Task: estimate the r2SCAN with spin–orbit coupling result for cubic Ba2NF (Fd-3m, no. 227).
Answer: r2SCAN+SOC band gap 1.01 eV

Q: What does r2SCAN with spin–orbit coupling give for monoclinic ScSbO3 (C2/c, no. 15)?
A: The r2SCAN+SOC band gap is 3.37 eV.

Q: What does r2SCAN with spin–orbit coupling give for tetragonal HgKF (P4/nmm, no. 129)?
A: The r2SCAN+SOC band gap is 1.40 eV.

Q: What does r2SCAN with spin–orbit coupling give for tetragonal K2SCl4 (I4/mmm, no. 139)?
A: The r2SCAN+SOC band gap is 2.46 eV.

Q: What does r2SCAN with spin–orbit coupling give for triclinic Zr4O5N2 (P1, no. 1)?
A: The r2SCAN+SOC band gap is 2.55 eV.

Task: estimate the r2SCAN with spin–orbit coupling result for monoclinic AlInS2 (C2/c, no. 15).
Answer: r2SCAN+SOC band gap 0.67 eV

Q: What does r2SCAN with spin–orbit coupling give for monoclinic CdN2H6S (C2/c, no. 15)?
A: The r2SCAN+SOC band gap is 2.29 eV.

Q: What does r2SCAN with spin–orbit coupling give for triclinic C38H20N4O2 (P-1, no. 2)?
A: The r2SCAN+SOC band gap is 0.91 eV.

Q: What does r2SCAN with spin–orbit coupling give for monoclinic AuCsPSeS2 (C2/m, no. 12)?
A: The r2SCAN+SOC band gap is 1.72 eV.

Task: estimate the r2SCAN with spin–orbit coupling result for monoclinic AuKCl4 (P2_1/c, no. 14).
Answer: r2SCAN+SOC band gap 1.58 eV

Task: estimate the r2SCAN with spin–orbit coupling result for monoclinic C8H9N3S (P2_1, no. 4).
Answer: r2SCAN+SOC band gap 3.72 eV

Q: What does r2SCAN with spin–orbit coupling give for orthorhombic BiCa3O3Cl3 (Pnma, no. 62)?
A: The r2SCAN+SOC band gap is 4.36 eV.

Task: estimate the r2SCAN with spin–orbit coupling result for C16H16ClNO2 (P-1).
Answer: r2SCAN+SOC band gap 2.82 eV

Task: estimate the r2SCAN with spin–orbit coupling result for monoclinic TaK2F7 (P2_1/c, no. 14).
Answer: r2SCAN+SOC band gap 6.30 eV

Task: estimate the r2SCAN with spin–orbit coupling result for Li4BiInO6 (C2).
Answer: r2SCAN+SOC band gap 2.45 eV

In experiments on TlI (Cmcm), the band gap is 2.8 eV.
Task: estimate the r2SCAN with spin–orbit coupling result for CsCl-type TlI (Pm-3m, no. 221).
Answer: r2SCAN+SOC band gap 1.02 eV

As measured, Ga2Te2Se (defect zincblende with ordered vacancy planes, F-43m) has a band gap of 1.22 eV (optical transmission and reflectance).
Task: estimate the r2SCAN with spin–orbit coupling result for orthorhombic Ga2Te2Se (Imm2, no. 44).
Answer: r2SCAN+SOC band gap 1.30 eV

Measurements on AgBr0.75I0.25 (alloy, Fm-3m) find a band gap of 2.45 eV (4.2 K, analysis of the indirect optical absorption edge).
Q: What does r2SCAN with spin–orbit coupling give for Ag4IBr3 (I-42m)?
A: The r2SCAN+SOC band gap is 1.46 eV.

Q: What does r2SCAN with spin–orbit coupling give for LiInSiO4 (Pnma)?
A: The r2SCAN+SOC band gap is 4.00 eV.

Task: estimate the r2SCAN with spin–orbit coupling result for cubic RuSeS (P2_13, no. 198).
Answer: r2SCAN+SOC band gap 0.62 eV

Q: What does r2SCAN with spin–orbit coupling give for rhombohedral Zn3CaCs4F12 (R-3m, no. 166)?
A: The r2SCAN+SOC band gap is 6.06 eV.

Measurements on Na2ZnSn2S6 (Fdd2) find a band gap of 2.71 eV (orthorhombic).
Task: estimate the r2SCAN with spin–orbit coupling result for Na2ZnSn2S6 (Fdd2).
Answer: r2SCAN+SOC band gap 2.21 eV

Task: estimate the r2SCAN with spin–orbit coupling result for orthorhombic ZrY2O5 (Pnma, no. 62).
Answer: r2SCAN+SOC band gap 3.69 eV

Task: estimate the r2SCAN with spin–orbit coupling result for cubic PaAlBa2S6 (Fm-3m, no. 225).
Answer: r2SCAN+SOC band gap 1.47 eV

Q: What does r2SCAN with spin–orbit coupling give for monoclinic Sc3LiNa2Se6 (C2/m, no. 12)?
A: The r2SCAN+SOC band gap is 1.46 eV.

Task: estimate the r2SCAN with spin–orbit coupling result for orthorhombic BiAgKRb (Amm2, no. 38).
Answer: r2SCAN+SOC band gap 0.93 eV

Task: estimate the r2SCAN with spin–orbit coupling result for triclinic Na2Nb4O19Se4 (P-1, no. 2).
Answer: r2SCAN+SOC band gap 2.91 eV

Q: What does r2SCAN with spin–orbit coupling give for rhombohedral Th2H2TeS2 (R-3m, no. 166)?
A: The r2SCAN+SOC band gap is 2.77 eV.

Task: estimate the r2SCAN with spin–orbit coupling result for monoclinic SnPd2O6 (C2/m, no. 12).
Answer: r2SCAN+SOC band gap 1.54 eV

Task: estimate the r2SCAN with spin–orbit coupling result for monoclinic UCa2Tl2S6 (C2/m, no. 12).
Answer: r2SCAN+SOC band gap 0.99 eV

Q: What does r2SCAN with spin–orbit coupling give for orthorhombic RbCsAs2P (Fmmm, no. 69)?
A: The r2SCAN+SOC band gap is 0.73 eV.

Task: estimate the r2SCAN with spin–orbit coupling result for monoclinic YSrBr5 (P2_1/m, no. 11).
Answer: r2SCAN+SOC band gap 3.33 eV